{"formula": "lithium molybdenum oxide (Li₄MoO₅)", "sg": "P1̄", "xc": "r2SCAN+U, at 300 K with vibrations", "volume at 300 K with vibrations by r2SCAN+U [Å³ per atom]": 9.07, "measured": "volume 8.91 Å³/atom (diffraction)"}
{"formula": "strontium nickel oxide (Sr₆Ni₅O₁₅)", "sg": "R32", "xc": "r2SCAN+U, at 300 K with vibrations", "volume at 300 K with vibrations by r2SCAN+U [Å³ per atom]": 12.57}
{"formula": "CaMn4O5", "sg": "I4/m", "xc": "r2SCAN+U, at 300 K with vibrations", "volume at 300 K with vibrations by r2SCAN+U [Å³ per atom]": 11.67}
{"formula": "MgMnO2", "sg": "R-3m", "xc": "r2SCAN+U, at 300 K with vibrations", "volume at 300 K with vibrations by r2SCAN+U [Å³ per atom]": 10.30}